At the DFT-LDA level, TaNO (space group C2/m, No. 12) shows a theoretical smallest direct gap of 2.342 eV. Experiment gives it a smallest direct gap of 2.59 eV (powder, optical).
At the HSE06@PBE level, Ruddlesden-Popper ZrSr2O4 (space group I4/mmm, No. 139) shows a theoretical smallest direct gap of 5.314 eV.
At the HSE06@PBE level, ZnCd5S5Se (space group P2, No. 3) (uniaxial [001] strain of +3%) shows a theoretical smallest direct gap of 1.886 eV.
According to DFT (PBE), Hf2SiN4 (space group I-42d) has a theoretical smallest direct gap of 1.784 eV.
At the HSEsol level, Hf2S3Se (space group P3m1) (at 4 GPa) shows a theoretical smallest direct gap of 2.025 eV.
According to RPBE, calcite-type aluminum orthoborate (under biaxial strain of +3% in the (0001) plane, other dimensions fixed) has a theoretical smallest direct gap of 5.817 eV.
At the GFN1-xTB (tight binding) level, ordered Ge0.25Si0.75 (space group Cm, No. 8) (uniaxial [100] strain of -0.5%) shows a theoretical smallest direct gap of 0.591 eV.
According to BLYP, Y2AlBN4 (space group Cm) has a theoretical smallest direct gap of 2.334 eV.
At the B3PW91 level, wurtzite indium arsenide (remark: doubtful: the run may have ended in a false, metastable or unconverged electronic or spin state) shows a theoretical smallest direct gap of 0.399 eV. In the lab, InAs (wurtzite, P63mc) shows a band gap of 0.44 eV (nanostructure, 300 K, polarized photocurrent spectroscopy).
According to HSE06@PBE, SnZrSr2O6 (space group I4/m, No. 87) has a theoretical smallest direct gap of 6.126 eV.
At the PBE0@PBE level, fluorite magnesium fluoride shows a theoretical smallest direct gap of 9.816 eV. In experiments on MgF2 (P42/mnm), the optical gap is 11.8 eV (single crystal).
According to r2SCAN meta-GGA, SnGeTi2O8 (space group P3) (at 1.5 GPa) has a theoretical smallest direct gap of 4.321 eV.
According to HSE06@PBE, HfSSe (space group P3m1) (+0.75% uniaxial strain along [1-100]) has a theoretical smallest direct gap of 2.490 eV.
According to HSE06 hybrid DFT, WSSe (space group P-6m2, No. 187) has a theoretical smallest direct gap of 1.468 eV. Experiment gives WSSe (alloy, P63/mmc) an optical gap of 1.77 eV (1 layer, micro-photoluminescence peak).
According to TASK, ordered Hg0.5Zn0.5Se (space group P6_3mc, No. 186) (lattice fixed to that of HgZnS2) has a theoretical smallest direct gap of 1.212 eV.
At the r2SCAN meta-GGA level, a two-dimensional crystal of potassium iodide (lattice fixed to that of TlI) shows a theoretical smallest direct gap of 4.789 eV.
At the HSE06 hybrid DFT level, rock-salt cesium fluoride (space group Fm-3m, No. 225) shows a theoretical smallest direct gap of 7.515 eV.
At the MS2 level, AlInScN3 (space group P3m1, No. 156) (uniaxial [1-100] strain of -3%) shows a theoretical smallest direct gap of 2.455 eV.
According to HSE06 hybrid DFT, a two-dimensional crystal of lead selenide (lattice fixed to that of SnSe) has a theoretical smallest direct gap of 1.556 eV.
According to HSE06 hybrid DFT, 1T-hafnium disulfide ((0001)-plane biaxial strain: +0.5%) has a theoretical smallest direct gap of 2.700 eV.
According to mBJ, Al2AsBi (space group P3m1) has a theoretical smallest direct gap of 0.265 eV.
According to DFT-LDA, Pb7GeO8 (space group Cm, No. 8) has a theoretical smallest direct gap of 1.247 eV.
At the PBEsol+D3(BJ) level, Mg3PAs (space group Cmme) (-2% biaxial strain in the (100) plane) shows a theoretical smallest direct gap of 0.745 eV.
According to DFT-LDA, Hg3MgS2Se2 (space group Cm, No. 8) (remark: doubtful: the gap is so narrow that the bands may be crossed or inverted) has a theoretical smallest direct gap of 0.029 eV.